Calculated properties

Q: What does mBJ give for perovskite praseodymium scandate (based on the r2SCAN crystal structure) (remark: 4f levels left out)?
A: The calculated energy gap is 5.3 eV.
When it is measured, the band gap is 4.74 eV.

Q: What does PBE+D3 give for Cs2SO4 (cesium sulfate) (space group Pnma) (remark: without LO-TO splitting)?
A: The maximum zone-center phonon frequency (no LO-TO splitting) is 1090 cm-1.

Task: estimate the optB86b-vdW result for orthorhombic calcium zirconate.
Answer: calculated minimum direct energy gap 4.05 eV

Q: What does r2SCAN0 give for P-phase sodium niobate (space group Pbcm) (based on the r2SCAN crystal structure)?
A: The calculated minimum direct energy gap is 4.94 eV.
Experimentally, NaNbO3 (Pbcm) has a smallest direct gap of 4.45 eV (295 K, spectroscopic ellipsometry).

Task: estimate the MS2 result for YbTe (space group Fm-3m).
Answer: ΔHf -1.6 eV/atom

Task: estimate the PBE0 result for fluorite cadmium fluoride.
Answer: isotropic shear modulus 31.5 GPa, Young's modulus (isotropic average) 85.8 GPa, effective isotropic Poisson ratio 0.364, elastic constant C11 183 GPa, elastic constant C12 65.9 GPa and elastic constant C13 65.9 GPa
Experiment gives CdF2 (Fm-3m) a shear modulus of 33 GPa, a Poisson's ratio of 0.36 (fluorite, 295 K, Hill average of single-crystal constants, ultrasonic pulse), a C11 of 184 GPa (fluorite, single crystal, 295 K) and a C12 of 66.2 GPa (fluorite, single crystal, 295 K).

Task: estimate the DFT-r2SCAN result for GdRh2 (space group Fd-3m).
Answer: atomization energy per atom 5.70 eV/atom

Q: What does PBE+U give for MgFe2O4 (magnesium ferrite) (space group Imma)?
A: The magnetic moment is 0.0 μ_B/atom.
Measurements on MgFe2O4 (spinel, Fd-3m) find a saturation moment per atom of 0.157 μB (extrapolated to 0 K).

Task: estimate the optB88-vdW result for D03 Fe3Ga.
Answer: spin magnetic moment of Fe 2.42 Bohr magnetons
In the lab, it shows an ordered moment of 2.18 μB (for Fe, 298 K, site D).

Q: What does DFT (LDA) give for KEuGeS4 (space group P21)?
A: The ΔHf is -1.2 eV/atom.

Task: estimate the vdW-DF2 result for CeSi (cerium monosilicide) (space group Pnma).
Answer: magnetic moment 0.6 μ_B/atom
As measured, it has a saturation moment per atom of 0.875 μB (orthorhombic FeB-type, single crystal).

Task: estimate the BLYP result for layered perovskite Sr2RuO4 (space group I4/mmm).
Answer: cell parameter a 3.934 angstrom and c lattice constant 13.026 angstrom
Measurements on it find a = 3.869, c = 12.746 Å (295 K, diffraction).

Task: estimate the PBE0 result for Na2In2GeS6 (space group Cc).
Answer: ΔHf -0.9 eV/atom

Q: What does r2SCAN+D3 give for body-centered cubic lithium?
A: The elastic constant C33 is 15.0 GPa, the elastic constant C44 is 11.5 GPa and the elastic constant C66 is 11.5 GPa.
In experiments on it, the C44 is 10.8 GPa (bcc, single crystal, 78 K, adiabatic).

Q: What does RPBE give for Ba3MgTa2O9 (barium magnesium tantalate) (space group P-3m1)?
A: The ΔHf is -2.8 eV/atom.

Q: What does DFT-PBEsol give for MnSn2 (manganese distannide) (space group I4/mcm) (remark: in its own antiferromagnetic order)?
A: The magnetic moment is 0.0 μ_B/atom.